{"compound": "α-manganese sulfide", "system": "cell parameters taken from CdS", "method": "DFT-LDA", "remark": "without LO-TO splitting", "top zone-centre optical mode [1/cm]": 67, "measured": "unstrained MnS (rock salt, Fm-3m): highest zone-centre phonon = 185 cm⁻¹ (infrared reflectance)"}